- monoclinic LaThB2C2 (#10): DFT (r2SCAN) average volume per atom 16 Å³/atom
- rock-salt LaAs (Fm-3m): DFT (PBE) average volume per atom 30 Å³/atom; vs measured: volume 29.09 Å³/atom (diffraction)
- AgPaTe3 (Cm): r2SCAN+rVV10 average volume per atom 31 Å³/atom
- tetragonal CaLaRh2Si2 (#129): r2SCAN+rVV10 average volume per atom 20 Å³/atom
- pyrochlore La2Hf2O7: DFT (r2SCAN) average volume per atom 14 Å³/atom
- L10 MgIn: DFT (r2SCAN) average volume per atom 23 Å³/atom; vs measured: volume 23.03 Å³/atom (diffraction)
- rock-salt RbH: r2SCAN+rVV10 average volume per atom 26 Å³/atom; vs measured: volume 27.50 Å³/atom (diffraction)
- phenacite-type LiZnVO4: DFT (r2SCAN) average volume per atom 13 Å³/atom
- tetragonal ScCuGa3 (#107): DFT (r2SCAN) average volume per atom 17 Å³/atom
- hexagonal CaGeSi3O9 (#188): DFT (r2SCAN) average volume per atom 12 Å³/atom
- cubic Be2C (#225): r2SCAN+rVV10 average volume per atom 7 Å³/atom; vs measured: volume 6.77 Å³/atom (diffraction)
- monoclinic SrMgP2O7 (#4): r2SCAN+rVV10 average volume per atom 13 Å³/atom; vs measured: SrMgP2O7 (P21/c): volume 12.72 Å³/atom (293 K, diffraction)
- moncheite (PtTe2): rev-vdW-DF2 average volume per atom 25 Å³/atom; vs measured: volume 24.43 Å³/atom (diffraction)
- tetragonal SrRuSi (#129), non-spin-polarized: DFT (PBE) average volume per atom 25 Å³/atom
- Ru2ZrSb (I4/mmm): DFT (r2SCAN) average volume per atom 17 Å³/atom
- monoclinic Ir4In3GaB2 (#5): DFT (r2SCAN) average volume per atom 15 Å³/atom